Simulation summary

Rb3PdH3 (space group P4/mmm) / DD-r²SCANH with spin-orbit coupling / computed band gap 2.56 eV
NaCuTiS3 (space group Cmcm) / r²SCAN+rVV10 / computed band gap 0.00 eV
Li2Zn2Ge (space group I41/amd) / DFT (PBE) / computed band gap 0.00 eV
CaTiO3 (space group R-3) / HSE06 hybrid DFT / computed band gap 5.43 eV [expt.: CaTiO3 (orthorhombic perovskite, Pnma): band gap = 3.5 eV]
Li2Se2 (lithium diselenide) (space group P63/mmc) / HSE06 hybrid DFT / computed band gap 1.00 eV
Na2CO3 (space group Cc) / r2SCAN meta-GGA / computed band gap 5.01 eV
GeSiO4 (space group I-4) / HSE06 hybrid DFT / computed band gap 6.78 eV
CaPa2N4 (space group Cmcm) / HSE06 hybrid DFT / computed band gap 1.91 eV
alpha-TiNBr (space group Pmmn), start: r²SCAN / GW (G₀W₀@r²SCAN) / computed band gap 1.43 eV
LiAcSbH (space group P3m1) / HSE06 hybrid DFT / computed band gap 1.91 eV
K5H(CN2)2 (space group P4/ncc) / r2SCAN meta-GGA / computed band gap 4.42 eV
Cs2Se3 (space group Cmc21) / r²SCAN+rVV10 / computed band gap 1.02 eV
Na5Pt3B (space group P-62m) / r2SCAN meta-GGA / computed band gap 0.00 eV
CsTiF5 (space group P4/m) / HSE06 hybrid DFT / computed band gap 6.39 eV
LiCuSb (space group P63mc) / r2SCAN meta-GGA / computed band gap 0.00 eV
LiAgF4 (space group I4/mcm) / r2SCAN meta-GGA / computed band gap 1.55 eV